First-principles data

TiPdZn2 [F-43m] by r2SCAN => mean interband ε2 from 800 to 2500 nm 35
Ti4MnRu5 [P4/mmm] by r2SCAN => magnetic moment 0.0 μB per atom
LiWCl6 [P1] by r2SCAN+U+rVV10 => mean Bader basin volume (Li) 3.5 Å³, mean Bader basin volume (W) 11.7 Å³, mean Bader basin volume (Cl) 28.7 Å³
MgZn2Ti3O8 [C2/m] by r2SCAN+U => elastic constant (C44) 63.5 GPa, elastic constant (C55) 64.7 GPa, elastic constant (C66) 73.4 GPa, elastic constant (C15) -10.1 GPa, elastic constant (C25) 20.6 GPa, elastic constant (C35) -4.0 GPa
CaPd6Pt6 [Immm] by r2SCAN => volume 17 Å³ per atom
YScPdZn [P4mm] by r2SCAN => width of hyperbolic range 0.00 eV, mean interband ε2 from 800 to 2500 nm 32
V4CrAl [C2/m] by r2SCAN => volume 14 Å³ per atom
Sr2YHfAs4 [P2/m] by r2SCAN+rVV10 => absorption of a small sphere in water (400 to 700 nm) 19 μm²/μm³, absorption of a small sphere in water (700 to 1350 nm) 8.7 μm²/μm³
PrAg2Ge2 [I4/mmm] by r2SCAN => unscreened plasma energy of free electrons 4.35 eV, least unscreened plasma energy over polarisations 4.00 eV, lowest plasmon 14.00 eV, plasmonic quality −ε1/ε2 at 633 nm 0.01, sunlight absorbed by an opaque piece 45 %, daylight through a 10 nm film 31 %
cubic sodium chlorate by r2SCAN => elastic constant (C11) 58.6 GPa, elastic constant (C12) 16.6 GPa, elastic constant (C44) 12.9 GPa; vs experimental value: C11 = 49.9 GPa (single crystal, 293 K, ultrasonic), C12 = 14.1 GPa (single crystal, 293 K, ultrasonic), C44 = 11.8 GPa (cubic, single crystal)
Sr2Au4In3Bi [P-4m2] by r2SCAN => states at the Fermi level 0.45 per eV per atom
TlLaMgTe3 [Cmcm] by r2SCAN+rVV10 => nearest neighbours (Mg–Te) 2.76 Å, nearest neighbours (La–Te) 3.22 Å, nearest neighbours (Tl–Te) 3.54 Å
KTlPaCl6 [P-31c] by r2SCAN+rVV10 shifted to the HSE06 gap => onset of direct absorption at 1 per μm 4.74 eV, calculated onset above band gap 1.35 eV, onset of direct absorption at 10 per μm 6.14 eV, direct absorption at 589 nm 0.00 per μm, efficiency of an ideal solar cell 0.5 μm thick by direct absorption 0.2 %
La4AuSeS2 [P2/m] by r2SCAN+rVV10 => width of hyperbolic range 0.00 eV, mean interband ε2 from 800 to 2500 nm 26
C4H11ClSi [Pna2_1] by r2SCAN+rVV10 => bulk modulus 8 GPa
Na3Bi2SbTe6 [C2/m] by r2SCAN+rVV10 => calculated band gap 1.2 eV
Al5C3N [P6_3mc] by GW (G₀W₀@r2SCAN) => calculated band gap 2.0 eV; vs experimental value: Al5C3N (alloy, P63/mmc): band gap = 2.2 eV
BaAu4Bi [F-43m] by r2SCAN => field gradient Vzz (Ba) 0.00 ×10²¹ V/m², field gradient Vzz (Bi) 0.00 ×10²¹ V/m²
SrCa2LaPd [P4/mmm] by r2SCAN => states at the Fermi level 0.57 per eV per atom
C20H20CoN6O10 [P-1] by r2SCAN+rVV10 => nearest neighbours (O–H) 0.98 Å, nearest neighbours (N–H) 1.02 Å, nearest neighbours (C–H) 1.07 Å, nearest neighbours (O–N) 1.23 Å, nearest neighbours (C–O) 1.26 Å, nearest neighbours (C–N) 1.33 Å
Ag3AlSn [P2_1/m] by r2SCAN => unscreened plasma energy of free electrons 6.54 eV, least unscreened plasma energy over polarisations 5.02 eV, lowest plasmon 10.31 eV, plasmonic quality −ε1/ε2 at 633 nm 0.84, sunlight absorbed by an opaque piece 24 %, daylight through a 10 nm film 20 %
Pt2TeS6 [P-31m] by r2SCAN+rVV10 => states at the Fermi level 0.074 per eV per atom
HfVGe [I4/mmm] by r2SCAN => volume 17 Å³ per atom
PdPt14Cu [Amm2] by r2SCAN => plasma frequency 5.07 eV, rms Fermi velocity 3.14 ×10⁵ m/s, resistivity times mean free path 6.85 ×10⁻¹⁶ Ω m², lowest plasma frequency 3.51 eV, highest plasma frequency 5.71 eV, resistivity times mean free path along best axis 5.71 ×10⁻¹⁶ Ω m²